{"formula": "YAg2", "sg": "I4/mmm", "xc": "MACE-MPA-0 (machine-learned potential)", "atomic volume [A^3/atom]": 21.8}
{"formula": "W2Mo2S5Se3", "case": "two-dimensional (2D) nanosheet, uniaxially strained in-plane by +1.2%, normal to a shortest lattice vector", "xc": "DFT (r2SCAN)", "remark": "doubtful", "E_vac − E_VBM [eV]": 5.48}
{"formula": "NbWS3Se", "sg": "C2/m", "case": "(100) in-plane biaxial strain of -1.5%", "xc": "PBE+D3(BJ)", "E_strained − E_unstrained [meV atom⁻¹]": 6.625, "avg. in-plane stress (+ = tension) [GPa]": -3.661}
{"formula": "ordered Ge1.5Si1.5N4", "sg": "Pm", "case": "(100) in-plane biaxial strain of +0.75%", "xc": "DFT (PBEsol)", "distance from Ge to its farthest first-shell neighbor [angstrom]": 1.875, "strain along the (100) plane normal [%]": -0.595}
{"formula": "Rh2CdSn", "sg": "Fm-3m", "xc": "DFT (PBE)", "atomic volume [A^3/atom]": 16.8}
{"formula": "YNi", "sg": "Pm-3m", "xc": "DFT (PBE)", "ΔHf [eV atom⁻¹]": -0.39}
{"formula": "Mg2HgZnO4", "sg": "Imm2", "xc": "DFT (PBEsol)", "theoretical energy gap [eV]": 0.00}
{"formula": "Na6TiV2F18", "sg": "P-3m1", "xc": "DFT (r2SCAN)", "largest atomic spin magnetic moment [μB]": 0.970}
{"formula": "YNb3C3", "sg": "P-6m2", "case": "(0001) in-plane biaxial strain of -3%", "xc": "DFT (PBE)", "a-axis lattice constant [angstrom]": 3.372, "c [angstrom]": 11.16, "density [g/cm3]": 6.098, "mean distance to the closest neighbouring atom [angstrom]": 2.096, "d_min(Nb–first shell) [angstrom]": 1.947, "distance from Nb to its farthest first-shell neighbor [angstrom]": 2.429}
{"formula": "InAl2Sb3", "sg": "P1", "case": "uniaxial strain ∥ [001]: +4.5%", "xc": "DFT (r2SCAN)", "distance from Sb to its farthest first-shell neighbor [angstrom]": 2.870, "mean strain normal to the load axis [%]": -1.077}
{"formula": "awaruite (FeNi3)", "case": "(001) in-plane biaxial strain of -2%", "xc": "CHGNet 0.3.0 (machine-learned potential)", "E_strained − E_unstrained [meV atom⁻¹]": 3.244, "avg. in-plane stress (+ = tension) [GPa]": -2.531}
{"formula": "TiCoAl", "sg": "P3m1", "xc": "DFT (PBE)", "electronic DOS in a window of about ±0.2 eV centered on the Fermi energy [states/eV per atom]": 1.074, "⟨vF⟩ [10⁵ m/s]": 1.432, "elastic stiffness c11 [GPa]": 160.1, "elastic stiffness c12 [GPa]": 62.06, "elastic stiffness c13 [GPa]": 96.07, "elastic stiffness c33 [GPa]": 253.1}
{"formula": "RuMoN2", "sg": "R-3m", "xc": "DFT (LDA)", "atomic volume [A^3/atom]": 9.6}
{"formula": "GaAsP2Se6", "sg": "P21", "case": "(100) in-plane biaxial strain of -1%", "xc": "PET-OMat-S (machine-learned potential)", "atomic volume [A^3/atom]": 27.2}
{"formula": "periclase (MgO)", "experimental value": "electronic permittivity 2.95 (square of refractive index), refractive index 1.74 (mean index)", "xc": "PBE+D3(BJ)", "average high-frequency dielectric constant": 3.186, "directionally averaged long-wavelength refractive index": 1.785, "Δn (ne − no)": 0.000}
{"formula": "Zr2Ni", "sg": "I4/mcm", "case": "(001) in-plane biaxial strain of +1.2%", "experimental value": "unstrained Zr2Ni (I4/mcm): volume 18.47 Å³/atom (diffraction)", "xc": "DFT (LDA)", "atomic volume [A^3/atom]": 17.4}